Within r2SCANh, GdFeO3-type YTiO$_3$ is found to have a stiffness matrix element C33 of 298 GPa, a stiffness matrix element C44 of 74.0 GPa and a stiffness matrix element C66 of 98.4 GPa. In the lab, CaMg(CO3)2 (R-3) shows a C33 of 115 GPa (Brillouin scattering) and a C44 of 39.8 GPa (ultrasonic). dolomite calcium magnesium dicarbonate (R-3) was studied in BLYP, where its stiffness matrix element C33 equals 104 GPa, its stiffness matrix element C44 equals 35.7 GPa and its stiffness matrix element C66 equals 61.0 GPa. Within RPBE, Re2C (P63/mmc) is found to have a stiffness matrix element C33 of 910 GPa, a stiffness matrix element C44 of 243 GPa and a stiffness matrix element C66 of 246 GPa. CeCu2Si2 (I4/mmm) was studied in optB88-vdW, where its stiffness matrix element C33 equals 180 GPa, its stiffness matrix element C44 equals 85.9 GPa and its stiffness matrix element C66 equals 62.3 GPa. Measurements on Cr (Im-3m) find a C44 of 99 GPa (bcc, 298 K). elemental chromium (Im-3m) was studied in HSE06, where its stiffness matrix element C33 equals 225 GPa, its stiffness matrix element C44 equals 99.5 GPa and its stiffness matrix element C66 equals 99.5 GPa. Within r2SCAN, KAl$_3$(SO$_4$)$_2$(OH)$_6$ (R-3m) is found to have a stiffness matrix element C33 of 71.2 GPa, a stiffness matrix element C44 of 44.8 GPa and a stiffness matrix element C66 of 72.6 GPa. Within BEEF-vdW, ammonium chloride (P-43m) is found to have a stiffness matrix element C33 of 39.2 GPa, a stiffness matrix element C44 of 7.4 GPa and a stiffness matrix element C66 of 7.4 GPa. Experimentally, CaF2 (Fm-3m) has a C44 of 33.7 GPa (single crystal, 298 K, adiabatic) and a C66 of 33.8 GPa (fluorite, single crystal). calcium difluoride (Fm-3m) was studied in r2SCAN, where its stiffness matrix element C33 equals 172 GPa, its stiffness matrix element C44 equals 35.4 GPa and its stiffness matrix element C66 equals 35.4 GPa. Within revTPSS, orthorhombic calcium metagermanate perovskite is found to have a stiffness matrix element C33 of 317 GPa, a stiffness matrix element C44 of 121 GPa and a stiffness matrix element C66 of 136 GPa. NZP-type RbTi$_2$(PO$_4$)$_3$ was studied in HSE06, where its stiffness matrix element C33 equals 246 GPa, its stiffness matrix element C44 equals 87.5 GPa and its stiffness matrix element C66 equals 55.1 GPa. As measured, Be3Al2Si6O18 (P6/mcc) has a C33 of 265 GPa (beryl), a C44 of 65.8 GPa (beryl, single crystal, 298 K) and a C66 of 86.6 GPa (beryl, single crystal, bending and twisting rods). Be3Al2Si6O18 (P6/mcc) was studied in vdW-DF-cx, where its stiffness matrix element C33 equals 266 GPa, its stiffness matrix element C44 equals 59.6 GPa and its stiffness matrix element C66 equals 81.8 GPa. In experiments on TlBr (Pm-3m), the C44 is 7.56 GPa (cubic, single crystal, 293 K). Within HSEsol, CsCl-type thallium monobromide is found to have a stiffness matrix element C33 of 43.6 GPa, a stiffness matrix element C44 of 9.7 GPa and a stiffness matrix element C66 of 9.7 GPa. Within RPBE, PdCrO$_2$ delafossite is found to have a stiffness matrix element C33 of 422 GPa, a stiffness matrix element C44 of 46.2 GPa and a stiffness matrix element C66 of 65.4 GPa. Within PBE+D3, Ca4Al6WO16 (I-43m) (remark: D3 may have made this false) is found to have a stiffness matrix element C33 of 107 GPa, a stiffness matrix element C44 of 51.5 GPa and a stiffness matrix element C66 of 51.5 GPa. As measured, Cr3Si (Pm-3n) has a C44 of 128.7 GPa (single crystal, ultrasonic wave speeds). Within MS2, A15 trichromium silicide is found to have a stiffness matrix element C33 of 541 GPa, a stiffness matrix element C44 of 146 GPa and a stiffness matrix element C66 of 146 GPa. In experiments on KI (Fm-3m), the C44 is 3.64 GPa (cubic, single crystal, 300 K). rock-salt potassium iodide was studied in LAK, where its stiffness matrix element C33 equals 36.5 GPa, its stiffness matrix element C44 equals 4.0 GPa and its stiffness matrix element C66 equals 4.0 GPa.